First-principles data

## GeO2 [P3121], at 6 GPa
LDA results
remark: doubtful
H − H(P6222): -217.8 meV atom⁻¹

## KGdIr2Se6 [P4/mmm], +2.4% biaxial strain in the (001) plane, other dimensions held
PBE results
mean nearest-neighbour distance: 2.695 Å
shortest Se–X distance (X in the first shell): 2.398 Å
longest Se bond length in the first coordination shell: 3.493 Å

## TiSnS4, nanosheet, on the lattice of TiSnSe4
PBE results
CBM depth below vacuum: 6.63 eV

## Sc2Ge3S6 [R3m]
rev-vdW-DF2 results
electronic DOS in a window of about ±0.4 eV centered on the Fermi energy: 0.187 states/eV per atom

## RuTa3O8 [No. 148]
SevenNet-0 (machine-learned potential) results
cell volume per atom: 10.8 A^3/atom

## MnTe [No. 194], at 2 GPa
SCAN results
max. atomic spin moment ms: 4.027 Bohr magnetons
expt.: MnTe (NiAs type, P63/mmc) at ambient pressure: ordered moment = 5 μB (for Mn)

## In5Ga3N8 [No. 81]
PBE results
remark: doubtful: the gap is so narrow that the bands may be inverted
orientationally averaged effective hole mass (harmonic average): 0.075 m₀

## SiGe5C2 [P3m1]
rev-vdW-DF2 results
E_form: 0.51 eV per atom

## Na8Li6Fe2O9 [P1]
PBE+U results
lattice constant a: 6.272 Å
lattice constant b: 6.320 Å
unit-cell edge length c: 8.991 Å

## YFeO3 [P63/mmc]
MACE-MPA-0 (machine-learned potential) results
remark: not the ground state
cell volume per atom: 13.2 A^3/atom
expt.: YFeO3 (Pnma): volume = 11.19 Å³/atom (diffraction)

## SnSi2O6 [C222], -1.2% uniaxial strain along [010]
MACE-MPA-0 (machine-learned potential) results
cell volume per atom: 16.4 A^3/atom

## VReS4, nanosheet
r2SCAN results
orientationally averaged effective hole mass (harmonic average): 2.758 m₀

## PbCdS2 [No. 160]
revPBE results
average electron effective mass: 0.74 m₀

## CsKHCl [No. 99]
PBEsol results
cell volume per atom: 32.9 A^3/atom

## WSb2 [Fdd2]
LDA results
remark: doubtful: it includes the strain energy of another functional's geometry
E_form: 0.36 eV per atom

## Cr2I2ClBr3, nanosheet
HSE06 results
max. atomic spin moment ms: 3.100 Bohr magnetons

## Ga6Al2TeSe7 [P3m1], -1% biaxial strain in the (10-10) plane
PBE+D3(BJ) results
orientationally averaged effective hole mass (harmonic average): 0.272 m₀
strain energy per atom: 1.299 meV atom⁻¹
mean in-plane stress σ∥ (positive = tensile): -0.724 GPa

## TiCo2Al [No. 123]
r2SCAN results
electronic DOS in a window of about ±0.2 eV centered on the Fermi energy: 0.303 states/eV per atom
mean Fermi velocity ⟨vF⟩: 4.403 10⁵ m/s
near-EF spin polarization: 94.66 %
shear modulus (VRH average): 111.8 GPa
Hill-averaged Young's modulus: 277.1 GPa
elastic tensor component C11: 337.3 GPa

## Ag2CuIn3Sn2 [Pm]
PBE results
cell volume per atom: 23.5 A^3/atom

## AlIn3P4 [No. 215]
HSE06@PBE results
calculated E_gap: 1.99 eV
expt.: AlIn3P4 (alloy, P63mc): band gap = 2.05 eV (nanostructure, 300 K, cathodoluminescence)

## TiSiC2 [No. 156]
PET-OMAD-S (machine-learned potential) results
elastic tensor component C44: 43.62 GPa
polycrystalline Poisson's ratio ν (Hill average): 0.315
speed of sound (longitudinal, polycrystalline): 8.888 km/s
aggregate shear-wave velocity VS: 4.617 km/s
Debye temperature ΘD from the average sound velocity: 679.4 K

## Ag8Cu7Al [No. 156], +1.5% uniaxial strain along [11-20]
PBE results
remark: doubtful
electronic DOS in a window of about ±0.4 eV centered on the Fermi energy: 0.292 states/eV per atom

## L12 LaPd3
PET-MAD-S 1.6 (machine-learned potential) results
shear modulus (VRH average): 43.73 GPa
Hill-averaged Young's modulus: 115.2 GPa
elastic tensor component C11: 162.2 GPa
elastic tensor component C12: 76.84 GPa
elastic tensor component C44: 44.44 GPa
polycrystalline Poisson's ratio ν (Hill average): 0.318

## SrGa2 [P6/mmm], -4.5% uniaxial strain along [1-100], other dimensions held
PET-MAD-S 1.6 (machine-learned potential) results
lowest Γ-point phonon frequency excluding acoustic modes (imaginary reported as negative): 92.93 cm⁻¹

## LaNaO2 [R-3m]
PET-OMAD-S (machine-learned potential) results
cell volume per atom: 19.8 A^3/atom

## CuAlCr2S6 [R3]
PBEsol results
E_form: -0.65 eV per atom

## InAl2F9 [No. 123], at 6 GPa
LDA results
orientationally averaged effective hole mass (harmonic average): 2.676 m₀

## PtAuNi2Si2 [No. 156], -1% biaxial strain in the (0001) plane
LDA results
lattice constant a: 3.797 Å
unit-cell edge length c: 6.438 Å
theoretical density: 11.69 g/cm3
mean nearest-neighbour distance: 2.300 Å
shortest Ni–X distance (X in the first shell): 2.176 Å
longest Ni bond length in the first coordination shell: 2.904 Å

## TiSn3S8 [No. 166]
PET-OMat-S (machine-learned potential) results
elastic tensor component C44: 24.30 GPa
polycrystalline Poisson's ratio ν (Hill average): 0.224
speed of sound (longitudinal, polycrystalline): 4.279 km/s
aggregate shear-wave velocity VS: 2.552 km/s
Debye temperature ΘD from the average sound velocity: 293.9 K

## NbNiCuAl [No. 99]
PET-OMat-S (machine-learned potential) results
cell volume per atom: 13.6 A^3/atom

## rhombohedral Ba2BiTaO6, -2% biaxial strain in the (0001) plane
PBE results
cell volume per atom: 15.9 A^3/atom

## Rb2PtF6 [No. 164], +2.25% shear strain between [11-20] and [1-100]
PBE0@PBE results
calculated Eg^dir: 5.507 eV